DFT results

Compound, Symmetry, Case, Theory, Remark, Result, experiment
Na₃Cr₃GeO₈, #10, -2% uniaxial strain along [010], DFT-PBEsol, doubtful, electron effective mass 2.00 m_e, -
trigonal Te, P3121, +1.2% biaxial strain in the (0001) plane, PBE+D3(BJ), -, lowest optical phonon frequency at Γ (imaginary shown as negative) 83.23 cm⁻¹, -
NbWV₂O₈, #10, +1.5% uniaxial strain along [100], MACE-MPA-0 (machine-learned potential), -, "strain energy 0.878 meV per atom; σ (uniaxial, tension positive) 1.624 GPa", -
Zn₄SeTe₃, #6, -, MACE-MPA-0+D3(BJ) (machine-learned potential), -, lowest optical phonon frequency at Γ (imaginary shown as negative) 35.31 cm⁻¹, -
Na₃SbO₄ (trisodium antimonate), #217, -, PBE+D3(BJ), -, mean atomic volume 13.5 Å3/atom, Na3SbO4 (P2/c): volume = 12.21 Å³/atom (diffraction)
FeSi-type RuGe, -, -2% biaxial strain in the (111) plane, DFT-PBE, -, strain energy 14.33 meV per atom; average in-plane stress (σxx + σyy)/2 (tensile > 0) -7.701 GPa, -
GaAl6P7, R3m, +2% uniaxial strain along [1-100], DFT-PBEsol, -, lattice parameter c 66.01 Å; crystal density 2.580 g/cm^3; mean nearest-neighbour distance 2.368 Å; shortest bond length from P to its first coordination sphere 2.361 Å; maximum distance from P to its first-shell neighbors 2.387 Å; average Poisson strain -0.508 %, -
AsNiO₃, #167, -, DFT-PBEsol, not the ground state, mean atomic volume 10.6 Å3/atom, -
MgHfTiO₅, #38, -, DFT-PBEsol, -, lowest optical phonon frequency at Γ (imaginary shown as negative) 82.52 cm⁻¹, -
InGaAlSb₃, #156, -, DFT-PBEsol, -, mean atomic volume 30.8 Å3/atom, -
ZrGeTe₄, #36, -2.4% uniaxial strain along [001], r2SCAN+D3(BJ), -, maximum distance from Ge to its first-shell neighbors 2.834 Å; average Poisson strain 0.708 %, -
PbSi3C4, Cm, on the lattice of SnSi3C4, PW91, -, electron effective mass 0.50 m_e, -